[mBJ] RbLiCd3O4 (space group Cm): calculated direct band gap = 2.359 eV
[r2SCAN meta-GGA] MgZn3S4 (space group P3m1): minimum optical phonon frequency ω_min at the Γ point (imaginary modes negative) = 53.37 cm⁻¹
[optB88-vdW] CoNiCu (space group P3m1, No. 156): E_form = 0.06 eV/atom
[PET-OMat-S (machine-learned potential)] Sc₃Ti₂GaCo₆ (space group Immm, No. 71): G_Hill = 55.09 GPa, VRH Young's modulus = 145.9 GPa, highest zone-center phonon frequency of the computed cell = 312.0 cm⁻¹, mixing enthalpy with respect to Fm-3m ScTiCo₂ and Fm-3m ScGaCo₂ = -9.024 meV atom⁻¹, Poisson's ratio νH in the Hill approximation = 0.324, longitudinal acoustic velocity (polycrystalline average) = 5.700 km s⁻¹
[HSE06 hybrid DFT] Cu₃Sn (space group I4/mmm, No. 139) (remark: doubtful): average Fermi velocity = 11.47 10⁵ m/s
[PET-OMat-S (machine-learned potential)] NiAg₄Al₅ (space group P4/mmm, No. 123): minimum optical phonon frequency ω_min at the Γ point (imaginary modes negative) = 22.87 cm⁻¹
[vdW-DF3-opt2] BAl₂PAs₂ (space group Immm, No. 71): E_form = 0.21 eV/atom
[mBEEF] GaAl4As4Bi (space group I-4m2): E_form = -0.44 eV/atom
[DFT (PBEsol)] Sr₂Sn₄Te₅S (space group C2/m, No. 12): E_form = -0.77 eV/atom
[M11] MgCaTe₂ (space group P4/mmm, No. 123): calculated direct band gap = 6.117 eV
[r2SCAN meta-GGA] Ag₂Zn₂In₂Se₅S (space group P1, No. 1) (remark: doubtful): hole conductivity effective mass (directional harmonic mean) = 0.868 m₀
[HSE06 hybrid DFT] Pt4Ta3Nb (space group I4/mmm) (remark: without LO-TO splitting): highest Γ-point phonon frequency = 239 cm⁻¹
[vdW-DF-cx] ZrTaSnSe₆ (space group P3m1, No. 156) (remark: doubtful: it includes the strain energy of another functional's geometry): E_form = -0.80 eV/atom
[HISS] InGaAl₃P₅ (space group Imm2, No. 44), +1% biaxial strain in the (001) plane, other dimensions held: calculated direct band gap = 2.617 eV
[HSE06 hybrid DFT] SnGe4C (space group I-4m2), at 2 GPa: N(E) within ~0.2 eV of EF = 0.076 states/eV per atom
[DFT-LDA] ordered Sn₀.₁₂₅Ge₀.₈₇₅ (space group I-42m, No. 121): E_form = 0.02 eV/atom
[DFT (PBEsol)] AlB₄N₅ (space group R3m, No. 160), -0.5% biaxial strain in the (0001) plane (remark: without LO-TO splitting): highest Γ-point phonon frequency = 1249 cm⁻¹
[DFT (PBEsol)] KMgCuSe₂ (space group P2/c, No. 13): E_form = -0.88 eV/atom
[HSE06 hybrid DFT] Sr₂Al₃Zn (space group R-3m, No. 166): calculated Eg = 0.00 eV
[DFT (PBEsol)] Cs₂AuCdI (space group P4/nmm, No. 129), at 6 GPa (remark: without LO-TO splitting): highest Γ-point phonon frequency = 138 cm⁻¹
[r2SCAN meta-GGA] BaLaNi₂Bi₂ (space group P-3m1, No. 164): a-axis length = 4.510 Å, c-axis lattice parameter = 9.336 Å, crystal density = 8.196 g/cc, nearest-neighbor distance averaged over all atoms = 2.884 Å
[HSE06 hybrid DFT] VGa (space group Cmcm), -1.5% biaxial strain in the (001) plane (remark: without LO-TO splitting): highest Γ-point phonon frequency = 341 cm⁻¹
[r2SCAN meta-GGA] AlAs: calculated Eg = 1.81 eV; vs experimental value: band gap 2.16 eV (cubic, indirect)
[r2SCAN meta-GGA] C11b Zr₂Pd: bulk elastic modulus = 130 GPa
[HISS] NaTbO₂ (space group I4₁/amd, No. 141), -0.5% biaxial strain in the (001) plane: calculated Eg = 5.84 eV
[DFT (PBEsol)] AgTeO (space group P1, No. 1): minimum optical phonon frequency ω_min at the Γ point (imaginary modes negative) = 31.06 cm⁻¹
[HSE12] ordered Mg₀.₂₅Hg₀.₇₅S (space group P-43m, No. 215): V/N = 25.0 A^3/atom
[r2SCAN meta-GGA] Ti₂Rh₂AsP (space group P-4m2, No. 115) (remark: without LO-TO splitting): highest Γ-point phonon frequency = 326 cm⁻¹
[MACE-MPA-0 (machine-learned potential)] Ba₂PtCuN (space group P4/mmm, No. 123): E_form = -0.29 eV/atom
[HSE06 hybrid DFT] YScO4 (space group Cm), at 3 GPa: minimum optical phonon frequency ω_min at the Γ point (imaginary modes negative) = 171.3 cm⁻¹
[DFT (PBEsol)] HfTaB4 (space group Pmmm), on the lattice of HfZrB4: N(E) within ~0.2 eV of EF = 0.254 states/eV per atom, orientationally averaged unscreened plasma frequency = 6.551 eV, ρ0λ averaged over transport directions = 9.602 10⁻¹⁶ Ω m²
[CAM-B3LYP] MgZnO2 (space group R3m), at 4 GPa: calculated Eg = 6.68 eV; vs experimental value: MgZnO2 (alloy, P63mc): band gap 4.5 eV (film)